[GGA-PBEsol] L10 NiPt in P4/mmm, (110) surface, 9.5 Å film: surface energy = 2.46 J/m²
[GLLB-SC] zinc silicon nitride in P3m1: calculated lowest direct bandgap = 1.762 eV
[r²SCAN] Sc₂Ni₂Sn in P4/mbm, (100) surface, t_film = 10.7 Å: calculated bandgap = 0.00 eV
[r²SCAN] CaTe₂ in Pa3̄: ΔE_f = -1.21 eV/atom
[GGA-PBE] CsRbSn₄Cl₅Br₅ in P1: cell volume per atom = 34.8 Å³ per atom
[r²SCAN] LaZnSbO in P4/nmm, neutral V_{Zn} center, 32-atom host supercell, chemical potentials taken from the elemental phases (remark: doubtful): E_form = 0.53 eV
[r²SCAN] SnPbSi2Ge4 in I-4: ΔE_f = 0.10 eV/atom
[WC] SC16 GaAs in Pa-3, (110) surface, 4.9 Å film (remark: doubtful: it includes the strain energy of another functional's geometry): surface energy = 0.64 J/m²; vs observed: GaAs (zinc-blende, F-43m): surface energy = 0.86 J/m² ((110) face)
[EAM (force field)] TaNi₃ in Pmmn: cell volume per atom = 11.9 Å³ per atom; vs observed: volume = 12.34 Å³/atom (diffraction)
[MACE-MPA-0 (machine-learned potential)] Ba₃Al₃SiGe₂ in R32: ΔE_f = -0.45 eV/atom
[GGA-PBEsol] Ge₂ScSbTe₅ in Cm, (010) surface, t_film = 11.9 Å: surface energy = 0.20 J/m²
[PBE0@PBE] dipotassium trisulfide in Cmc2₁, (100) surface, t_film = 14.3 Å: calculated bandgap = 3.16 eV